DFT results

We ran r²SCAN on NaTcP2 (P63/mmc, hexagonal) and found that its volume is 16.9 Å³/atom. We ran r²SCAN+rVV10 on Cs2Sr(TeO3)2 (R-3m, rhombohedral) and found that its volume is 21.6 Å³/atom. When MgNH (magnesium imide) (P4/nmm, tetragonal) is calculated with r²SCAN+rVV10, the volume is 10.7 Å³/atom. In experiments on MgNH (P6/m), the volume is 11.87 Å³/atom (300 K, diffraction). When LaIrH2 (Cmcm, orthorhombic) is calculated with r²SCAN, the volume is 14.1 Å³/atom.